PBEsol predicts that cubic BP (-2.4% isotropic strain within the (001) plane) has a mean lattice thermal conductivity at 300 K of 625.5 W/(m K), a lattice thermal conductivity across the c axis at 300 K of 623.5 W/(m K), a lattice thermal conductivity along the c axis at 300 K of 629.4 W/(m K) and a mean lattice thermal conductivity at 300 K with a single isotope of each element of 715.1 W/(m K). In the lab, unstrained BP (cubic, F-43m) shows a thermal conductivity of 500 W/(m K) (298 K). In the lab, unstrained BP (zincblende, F-43m) shows a thermal conductivity of 4.6 W/(cm K).

PET-OMAD-S+D3(BJ) (machine-learned potential) gives InAlO3 (space group R3m, No. 160) (-1% isotropic strain within the (0001) plane) a mean lattice thermal conductivity at 300 K of 33.24 W/(m K), a lattice thermal conductivity across the c axis at 300 K of 35.98 W/(m K), a lattice thermal conductivity along the c axis at 300 K of 27.74 W/(m K) and a mean lattice thermal conductivity at 300 K with a single isotope of each element of 33.30 W/(m K).

PBEsol predicts that zinc-blende ZnSe (space group F-43m) has a mean lattice thermal conductivity at 300 K of 19.48 W/(m K) and a mean lattice thermal conductivity at 300 K with a single isotope of each element of 20.52 W/(m K). In experiments on ZnSe (F-43m), the thermal conductivity is 18 W/(m K) (300 K, CVD material).

PET-MAD-S 1.6+D3(BJ) (machine-learned potential) predicts that zinc blende AlP has a mean lattice thermal conductivity at 300 K of 121.0 W/(m K) and a mean lattice thermal conductivity at 300 K with a single isotope of each element of 121.0 W/(m K). As measured, it has a thermal conductivity of 90 W/(m K) (zincblende, 298 K).

PET-OMat-S (machine-learned potential) predicts that Ga2InP3 (space group I-4m2, No. 119) has a mean lattice thermal conductivity at 300 K of 43.91 W/(m K), a lattice thermal conductivity across the c axis at 300 K of 49.66 W/(m K) and a mean lattice thermal conductivity at 300 K with a single isotope of each element of 45.66 W/(m K).

PBEsol predicts that Al2PSb (space group P3m1) (-1.5% biaxial strain in the (0001) plane) (remark: doubtful) has a mean lattice thermal conductivity at 300 K of 20.83 W/(m K), a lattice thermal conductivity across the c axis at 300 K of 24.30 W/(m K), a lattice thermal conductivity along the c axis at 300 K of 13.90 W/(m K) and a mean lattice thermal conductivity at 300 K with a single isotope of each element of 21.00 W/(m K).

PET-OMAD-S (machine-learned potential) predicts that In2AlAs3 (space group I-4m2) has a mean lattice thermal conductivity at 300 K of 12.54 W/(m K), a lattice thermal conductivity across the c axis at 300 K of 13.94 W/(m K) and a mean lattice thermal conductivity at 300 K with a single isotope of each element of 12.56 W/(m K).

PET-OMAD-S+D3(BJ) (machine-learned potential) gives fluorite CdF2 (space group Fm-3m, No. 225) (at 12 GPa) a mean lattice thermal conductivity at 300 K of 10.99 W/(m K) and a mean lattice thermal conductivity at 300 K with a single isotope of each element of 11.09 W/(m K). Experiment gives CdF2 (Fm-3m) at ambient pressure a thermal conductivity of 4.3 W/(m K) (300 K).

PET-MAD-S 1.6 (machine-learned potential) predicts that dolomite-type CdMgC2O6 (space group R-3) has a mean lattice thermal conductivity at 300 K of 6.068 W/(m K), a lattice thermal conductivity across the c axis at 300 K of 6.258 W/(m K), a lattice thermal conductivity along the c axis at 300 K of 5.687 W/(m K) and a mean lattice thermal conductivity at 300 K with a single isotope of each element of 6.142 W/(m K).

PBEsol predicts that antifluorite Li2Te (space group Fm-3m, No. 225) has a mean lattice thermal conductivity at 300 K of 8.548 W/(m K) and a mean lattice thermal conductivity at 300 K with a single isotope of each element of 9.269 W/(m K).

PET-MAD-S 1.6 (machine-learned potential) predicts that CuAu-I Ga0.5Al0.5As has a mean lattice thermal conductivity at 300 K of 40.86 W/(m K), a lattice thermal conductivity across the c axis at 300 K of 42.41 W/(m K), a lattice thermal conductivity along the c axis at 300 K of 37.77 W/(m K) and a mean lattice thermal conductivity at 300 K with a single isotope of each element of 41.62 W/(m K). In the lab, Ga0.5Al0.5As (alloy, F-43m) shows a thermal conductivity of 11 W/(m K) (alloy).

PET-OMAD-S+D3(BJ) (machine-learned potential) predicts that antifluorite K2Se (space group Fm-3m, No. 225) (at 2 GPa) has a mean lattice thermal conductivity at 300 K of 4.926 W/(m K) and a mean lattice thermal conductivity at 300 K with a single isotope of each element of 4.990 W/(m K).